formula; symmetry; case; functional; remark; result; experiment
Y5HfP6; C2/m; As_P (site 1 of 2), on 1 of 18 sublattice sites; HSE03; -; density of states within about 0.4 eV of the Fermi level 0.157 states/eV per atom; -
La6SiGe2Se3; C2/m; neutral Ge vacancy, 36-atom cell; HSE; doubtful: a missing or small moment may come from starting with too little spin, or none; "net spin moment of the cell 0.000 μB; largest spin moment on one atom 0.001 μB"; -
TaSiGe2; P-4m2; -; HSE; -; computed band gap 0.0 eV; -
BaPbHf2O6; Amm2; Cu_Pb, on 1 of 4 sublattice sites; GGA-PBEsol; doubtful; computed widest gap near the Fermi level 2.443 eV; -
AlBNP; Pmc21; C substituting for N, 1 in 8; GGA-PBEsol; -; substitution energy 2.6 eV; -
NpPd2Si2; I4/mmm; (100) facet, slab thickness = 4.0 Å; PBEsol+SOC; "not the ground state; doubtful: differences from other cells or methods may come from unequal k-meshes, smearings or other settings"; "largest spin moment on one atom 3.486 μB; largest orbital moment on one atom, in size 3.486 μB"; -
IrRh2NiAl4; R-3m; (10-10) facet, slab thickness = 6.0 Å; GGA-PBEsol; -; surface energy 2.2 J/m2; -
TiW2MoAl12; Pmm2; neutral V_Al (site 7 of 8), 32-atom cell, chemical potentials of the pure elements; SOGGA; doubtful: it includes the strain energy of another functional's geometry; formation energy 1.5 eV; -
ZrPdGe; Pnma; -; r²SCAN; -; "lattice constant a 6.712 Å; lattice constant b 3.960 Å; lattice constant c 7.737 Å"; a = 6.677, b = 3.954, c = 7.702 Å (quoted from experiment, on the paper's own axes)
HfSnS2; R-3m; neutral V_Sn, 36-atom cell, chemical potentials of the pure elements; GGA-PBEsol; -; formation energy 0.3 eV; -
Lu4SO7; Cm; -; r²SCAN+D4; -; static dielectric constant 14; -
Ca5RhPd4; P4/mmm; -; r²SCAN; -; density of states within about 0.2 eV of the Fermi level 0.362 states/eV per atom; -
CuSe2Cl; P21/c; sheet, 3 layers; r²SCAN+D3(BJ); -; hole mass (harmonic mean over directions) 0.884 m_e; -
Ba2Pd4As3Bi; C222; Ag substituting for Pd (site 2 of 3), 1 in 12; GGA-PBEsol; -; density of states within about 0.4 eV of the Fermi level 0.504 states/eV per atom; -
Cu4CdHgSn2Te8; Amm2; -; GGA-PBEsol; -; "density 6.442 g/cm³; mean distance to the nearest neighbour 2.615 Å; lattice constant a 8.769 Å; lattice constant b 8.759 Å; lattice constant c 12.25 Å; mean distance from Cd to its 4 nearest neighbours 2.805 Å"; -
RhZn2Al6; P-62m; -; GGA-PBEsol; -; density of states within about 0.2 eV of the Fermi level 0.334 states/eV per atom; -
TiBi; P4/nmm; -; HSE06+D3(BJ); -; computed band gap 0.0 eV; -
BaGa2Si2; Cmcm; neutral V_Si, 30-atom supercell; HISS; -; density of states within about 0.4 eV of the Fermi level 0.205 states/eV per atom; -
Ti2Cu3Si; P6_3/mmc; (10-10) facet, slab thickness = 12.6 Å; GGA-PBEsol; -; work function 4.1 eV; -
CaRuSn; P4/nmm; (100) facet, slab thickness = 9.0 Å; HSE; -; density of states within about 0.2 eV of the Fermi level 0.292 states/eV per atom; -
HfCoNi4; F-43m; neutral V_Hf, 24-atom cell, chemical potentials of the pure elements; DFT-LDA; doubtful: it includes the strain energy of another functional's geometry; formation energy 6.1 eV; -
HfCoGe2; P4/nmm; W_Hf, on 1 of 8 sublattice sites; r²SCAN+SOC; -; substitution energy 2.6 eV; -
NdBiSbO4I; I4/mmm; -; SevenNet-0 (machine-learned potential); -; "shear modulus (Hill average) 24.78 GPa; Young's modulus (Hill average) 64.03 GPa; highest zone-centre vibration of the computed cell 517.6 cm⁻¹; energy of mixing from NdBi2O4I and NdSb2O4I in the P4/mmm structure -17.86 meV/atom; Poisson's ratio (Hill average) 0.292; longitudinal speed of sound in a polycrystal 3.405 km/s"; -
Ca2MnBr6; -; neutral V_Ca in a sheet, 27-atom supercell; r²SCAN; -; "height between the outermost atoms 3.758 Å; mean outward shift of the defect site's first shell of neighbours 0.177 Å; largest shift of a host atom 0.746 Å"; -